orthorhombic MoReS2Te2(110) [Imm2], 10.1 Å film
functional: GGA-PBEsol
ionization potential (IP): 4.7 eV

monoclinic ordered W0.5Mo0.5S2 [Pm], sheet, 1 layer
functional: DFT-LDA
ionization potential (IP): 6.1 eV

monoclinic Ag2CO3 [P21/m]
functional: HSE06@PBE
theoretical direct band gap: 2.598 eV

monoclinic Ru3IrO8 [C2/m]
functional: GGA-PBEsol
electronic DOS in a window of about ±0.4 eV centered on the Fermi energy: 0.545 states/eV per atom

NbSi2, (0001) film, about 9 Å thick, with Cr for the outermost Nb
functional: GGA-PBEsol
average nearest-neighbor distance: 2.496 Å
thickness between the outermost atoms: 6.577 Å
nearest-neighbor distance between a substituted site and the rest of the film: 2.422 Å

rhombohedral InF3 [R-3c], Pb_In, 1 in 8
functional: r²SCAN
total magnetic moment per cell: 1 μ_B
maximum local spin moment: 0.351 μ_B

trigonal Pt4NiSi5 [P3m1], Au_Pt (site 2 of 4), 1 in 12
functional: GGA-PBE
substitution energy: 1.2 eV

cubic LaAu(110) [Pm-3m], 15.8 Å film
functional: PET-MAD-S 1.6 (machine-learned potential)
specific surface energy: 0.8 J/m^2

hexagonal LaPt3Ga2 [P6/mmm], Al_Ga, 25% Al
functional: DFT-LDA
remark: doubtful
electronic DOS in a window of about ±0.4 eV centered on the Fermi energy: 0.481 states/eV per atom

orthorhombic ordered Zr0.5Ti0.5H [Pmmm], V_Ti[0], 32-atom cell
functional: r2SCAN+D3(BJ)
electronic DOS in a window of about ±0.4 eV centered on the Fermi energy: 0.542 states/eV per atom

Hf2Ti2N4Br3Cl [Pm]
functional: optB88-vdW
formation energy from the elements: -1.9 eV/atom

Si2N2O [Cmc21]
functional: PBEsol+D3(BJ)
remark: doubtful: it includes the strain energy of another functional's geometry
formation energy from the elements: -1.8 eV/atom
lab value: formation enthalpy = -888 kJ/mol (powder, 298.15 K, Knudsen-cell mass spectrometry)

monoclinic CuP2 [P21/c]
functional: RPBE
theoretical largest spacing between adjacent energy levels near the Fermi level: 0.838 eV
theoretical highest occupied to lowest unoccupied eigenvalue gap: 0.838 eV
lab value: band gap = 1.55 eV (optical absorption edge at room temperature)

chalcopyrite MgSiAs2 [I-42d], S_As, 1 in 16
functional: GGA-PBEsol
substitution energy: 0.0 eV

tetragonal CaBe2Ge2(100) [P4/nmm], 8.1 Å film
functional: MACE-MPA-0 (machine-learned potential)
specific surface energy: 0.8 J/m^2

tetragonal CuIr [P4/mmm]
functional: DFT-LDA
atomic volume: 13 Å3/atom

cubic Al(001) [Fm-3m], 10.1 Å film
functional: SCAN
vacuum work function: 4.4 eV
lab value: work function = 4.41 eV (fcc, (001) face)

tetragonal Y2CdS4 [I41/amd], Tl_Cd, 1 in 4
functional: DFT-LDA
theoretical highest occupied to lowest unoccupied eigenvalue gap: 0.000 eV

FeNiTe2 [P-3m1], (11-20) surface, 3.9 Å film
functional: GGA-PBEsol
remark: doubtful
electronic DOS in a window of about ±0.2 eV centered on the Fermi energy: 0.800 states/eV per atom

rhombohedral CaGa2Sb2 [R-3m]
functional: PET-MAD-S 1.6 (machine-learned potential)
lowest zone-center optical phonon frequency (negative if imaginary): 59.56 1/cm

VNbAs2Br2 [Cm], sheet, 2 layers
functional: PBE+D3(BJ)
cleavage energy: 0.6 J/m^2

Ni3Al2Sb2 [Cm], (010) surface, 5.9 Å film
functional: GGA-PBE
vacuum work function: 4.7 eV

Sb2Te3, sheet
functional: r²SCAN
ionization potential (IP): 4.9 eV

tetragonal ZrNb2CN2 [I4/mmm], V_Nb[0], 30-atom cell, from the pure elements
functional: PET-OMat-S (machine-learned potential)
E_f: 1.7 eV

rhombohedral ordered Sn0.1Ge0.1Si0.8 [R3m], V_Si[0] (site 8 of 8), 30-atom cell, from the pure elements
functional: GGA-PBE
remark: doubtful
E_f: 2.6 eV

ordered Cd0.5Mg0.25Zn0.25Cl2, sheet
functional: PET-OMat-S (machine-learned potential)
formation energy from the elements: -1.5 eV/atom

monoclinic RuCoSi2 [P21]
functional: GGA-PBEsol
minimum interatomic distance: 2.312 Å

In2GaSb3 [P3m1], neutral Sb vacancy (next to 4 In), 24-atom cell
functional: GGA-PBE
avg. 1NN radial relaxation around the defect (+ outward, − inward): -0.237 Å
maximum host-atom displacement: 0.906 Å

trigonal HfSeTe [P3m1], sheet, 4 layers
functional: vdW-DF-C09
electronic DOS in a window of about ±0.2 eV centered on the Fermi energy: 0.201 states/eV per atom

GdVO4 [I41/amd], (110) surface, 10.3 Å film
functional: LAK
magnetic moment: 1.2 μB per atom

rhombohedral BiSbSe3 [R3m], sheet, 2 layers
functional: rev-vdW-DF2
remark: doubtful
ionization potential (IP): 5.6 eV

B4 MgO(10-10), 8.6 Å film
functional: GGA-PBEsol
average nearest-neighbor distance: 1.921 Å
height difference between the highest and lowest nuclei in the film: 6.536 Å
minimum interatomic distance: 1.887 Å